compound & symmetry & system & experiment & method & remark & result \\
\hline
monoclinic SrAg$_2$Se$_2$ & C2/c & - & - & B1WC & - & calculated VBM–CBM gap 1.54 eV \\
cubic copper aluminate & Fd$\bar{3}$m & uniaxial [001] strain of -0.5% & - & r²SCAN & - & average nearest-neighbor distance 1.913 Å \\
Mn2Pd3Ni & C2/m & -1.6% uniaxial strain along [010] & - & r²SCAN & - & volume 14.2 A^3/atom \\
manganese aluminum boride MAB phase & - & (001)-plane biaxial strain: +1.2% & unstrained Mn2AlB2 (Cmmm): volume = 9.35 Å³/atom (diffraction) & HSE & - & volume 9.0 A^3/atom \\
tetragonal Fe$_2$CrCSn & P4/mmm & (001)-plane biaxial strain: +2% & - & LDA (VWN) & - & net spin moment 0.66 μB/atom \\
rhombohedral Fe$_4$NiGa$_2$ & R$\bar{3}$m & (0001)-plane biaxial strain: +1.5% & - & GGA-PBEsol & - & net spin moment 1.20 μB/atom \\
rhombohedral Al$_3$ScO$_6$ & R$\bar{3}$ & - & - & MACE-MPA-0 (machine-learned potential) & - & frequency of the lowest Γ-point optical mode (negative values denote imaginary frequencies) 43.44 1/cm \\
tetragonal AgIn$_8$ & I4/mmm & - & - & PET-OMAD-S (machine-learned potential) & without LO-TO splitting & ω$_{max}$(Γ) 113 1/cm \\
trigonal Mg$_3$Hg$_3$S$_4$Se$_2$ & P3m1 & - & - & GGA-PBEsol & - & Hill-averaged shear modulus G$_H$ 15.33 GPa; Hill-averaged Young's modulus 42.06 GPa; elastic stiffness coefficient c$_{11}$ 77.83 GPa; elastic stiffness coefficient c$_{12}$ 47.75 GPa; elastic stiffness coefficient c$_{13}$ 39.81 GPa \\
tetragonal LaCu$_2$O$_4$ & I4$_1$/a & - & - & MACE-MPA-0 (machine-learned potential) & without LO-TO splitting & ω$_{max}$(Γ) 561 1/cm \\
rhombohedral MnTeS$_2$ & R$\bar{3}$m & +2% equibiaxial strain in (0001), other strain components zero & - & DFT-LDA & - & net spin moment 0.49 μB/atom \\
hexagonal GeAs$_2$O$_7$ & P6$_3$/m & lattice fixed to that of SiAs$_2$O$_7$ & - & HSE & - & calculated minimum direct band gap 5.262 eV \\